compound & space group & system & theory & remark & calculated E$_{gap}$ [eV] & measured \\
\hline
Cs$_2$RbMg$_{12}$As$_9$ & Cmmm & - & DD-RSH-CAM & - & 2.0 & - \\
SrAlSiH (11$\bar{2}$0) surface & P3m1 & 8.4 Å thick & hybrid DFT (HSE06) & - & 1.1 & bulk SrAlSiH (P3m1): optical gap 0.63 eV (at an unstated temperature, by optical absorption) \\
Be$_2$SnSiP$_4$ (100) surface & I$\bar{4}$ & 13.1 Å thick & SCAN+rVV10 & doubtful: the gap is so narrow that the bands may be crossed or inverted & 0.1 & - \\
SrPd$_4$Si$_2$ (001) surface & P4$_2$/mnm & 9.4 Å thick & HSE12s & - & 0.0 & - \\